DFT results

Crystal; Space group; Case; Functional; Remark; Result; observed
SnBa3S4; No. 25; -; PBEsol; without LO-TO splitting; highest Γ-point phonon frequency 247 cm⁻¹; -
CdNa4As2; No. 166; +2.4% (0001) biaxial strain; GW (G0W0@r²SCAN); -; calculated bandgap 1.4 eV; -
NbGeC2; No. 156; same cell size and shape as NbSiC2; WC; -; DOS within ~0.4 eV of E_F 0.331 states/eV per atom; -
Al2NiNd; No. 63; +2% [001] uniaxial strain; PBEsol; -; volume per atom 18 A^3/atom; -
Nb3Co4Ge2Si2; Immm; -; r²SCAN+rVV10; -; E_form -0.5 eV/atom; -
InAl3Sb3As; P3m1; +1% biaxial strain in the (11-20) plane; r2SCAN; -; volume per atom 30 A^3/atom; -
niobium trialuminide; No. 221; -; LDA; -; "reflectance at 589 nm 52.87 %; index of refraction at 589 nm 2.063; Im(ñ) at 589 nm 2.851; index of refraction at 193 nm 1.571; Im(ñ) at 193 nm 3.192"; -
CsBrF2; No. 194; same cell size and shape as CsIF2; BLYP; -; compression modulus 9 GPa; -
Hf2N2O; No. 12; ε_biax = +2% in the (001) plane, all other strains zero; PBEsol; -; "hole effective mass m_h* harmonically averaged over directions 0.887 m_0; E_strain 14.40 meV/atom; average of the two in-plane principal stresses (tension taken as positive) 9.722 GPa"; -
Sr2AgSb; Fm-3m; -; PBEsol; -; compression modulus 38 GPa; -
NbTi2ZrN4; No. 160; -; TPSS; doubtful: it includes the strain energy of another functional's geometry; E_form -1.6 eV/atom; -
Pd2PtTe3Se3; No. 156; -; BEEF-vdW; -; DOS within ~0.2 eV of E_F 0.423 states/eV per atom; -
orthorhombic plumbous oxide; -; -1.6% [001] uniaxial strain; rev-vdW-DF2; -; volume per atom 20 A^3/atom; unstrained PbO (Pbcm): volume = 19.30 Å³/atom (diffraction)
Cr3Ge; No. 225; -; r²SCAN+SOC; -; magnetization M 0.5 Bohr magnetons per atom; -
ordered MgSnP1.5As0.5; No. 5; -; HSE06; -; volume per atom 26 A^3/atom; -
Ga5BP4Sb2; P3m1; -; MS1; -; E_form 0.0 eV/atom; -